Simulation summary

GaTaOCl₄, bromine dopant on a chlorine site in a sheet, 1 of 16 replaced by HISS -> calculated width of the largest electronic gap close to E_F 3.291 eV, calculated energy separation between the highest filled and lowest empty states 3.291 eV
MgHg2ZnTe4 (P3m1) by HSE06 -> calculated width of the largest electronic gap close to E_F 0.932 eV, calculated energy separation between the highest filled and lowest empty states 0.932 eV
cubic magnesium dioxide, germanium dopant on a magnesium site, 1 of 16 replaced by HSE06 -> calculated width of the largest electronic gap close to E_F 3.871 eV, calculated energy separation between the highest filled and lowest empty states 3.871 eV [measured: MgO2 (Pa-3): optical gap 4.41 eV (nanostructure, UV-Vis absorption)]
stannite CdCu₂SiTe₄, iron dopant on a copper site, 1 of 8 replaced by HSE06 -> calculated width of the largest electronic gap close to E_F 1.073 eV, calculated energy separation between the highest filled and lowest empty states 1.073 eV, M_tot per cell 3 Bohr magnetons, maximum spin magnetic moment on a single atom 2.863 Bohr magnetons
In7PAs4Sb2 (P1), neutral As interstitial, 28-atom cell by HSE06 -> calculated width of the largest electronic gap close to E_F 0.264 eV, calculated energy separation between the highest filled and lowest empty states 0.000 eV
aluminum(III) oxide (No. 60), molybdenum dopant on an aluminum site, 12.5% Mo doping by HSE06 -> calculated width of the largest electronic gap close to E_F 3.672 eV, calculated energy separation between the highest filled and lowest empty states 3.672 eV, M_tot per cell 3 Bohr magnetons [measured: undoped Al2O3 (corundum (alpha), R-3c): optical gap 8.8 eV (300 K, optical spectroscopy)]
ThSrK₂S₄ (No. 10), neutral vacant potassium site (site 2 of 2), periodic cell with 48 atoms by HSE06 -> calculated width of the largest electronic gap close to E_F 3.264 eV, calculated energy separation between the highest filled and lowest empty states 0.000 eV
SiN₂ (No. 205) by sX-LDA -> calculated width of the largest electronic gap close to E_F 6.628 eV, calculated energy separation between the highest filled and lowest empty states 6.628 eV
rhombohedral lanthanum gallium oxide (No. 167) by HSEsol -> calculated width of the largest electronic gap close to E_F 5.383 eV, calculated energy separation between the highest filled and lowest empty states 5.383 eV [measured: LaGaO3 (Pnma): band gap 4.4 eV]
Sr3AsClBr2 (P4/mmm) by LDA -> calculated width of the largest electronic gap close to E_F 1.614 eV, calculated energy separation between the highest filled and lowest empty states 1.614 eV
HfGe₄SiN₈ (No. 160), carbon dopant on a nitrogen site (next to 1 Si), 1 of 32 replaced by vdW-DF2 -> calculated width of the largest electronic gap close to E_F 0.561 eV, calculated energy separation between the highest filled and lowest empty states 0.561 eV
ZrRb₂Br₆ (No. 87), potassium dopant on a rubidium site, 1 of 8 replaced by HSE06 -> calculated width of the largest electronic gap close to E_F 3.963 eV, calculated energy separation between the highest filled and lowest empty states 3.963 eV
wadsleyite (dimagnesium silicate), selenium dopant on a silicon site, 1 of 4 replaced by r2SCAN -> calculated width of the largest electronic gap close to E_F 4.032 eV, calculated energy separation between the highest filled and lowest empty states 4.032 eV [measured: undoped Mg2SiO4 (forsterite, Pnma): band gap 8.7 eV (300 K, normal-incidence specular reflectance)]
ScNaP₂S₆ (No. 43), bismuth dopant on a sulfur site (site 2 of 3), 1 of 24 replaced by HSE06 -> calculated width of the largest electronic gap close to E_F 1.246 eV, calculated energy separation between the highest filled and lowest empty states 1.246 eV, M_tot per cell 1 Bohr magnetons, maximum spin magnetic moment on a single atom 0.296 Bohr magnetons
ordered Hg₀.₂₅Zn₀.₇₅O (No. 31) by HSE06 (remark: doubtful) -> calculated width of the largest electronic gap close to E_F 1.230 eV
Ca2ScBiO6 (P21/c), Sb substituting for Bi, 1 in 4 by r2SCAN -> calculated width of the largest electronic gap close to E_F 2.757 eV, calculated energy separation between the highest filled and lowest empty states 2.757 eV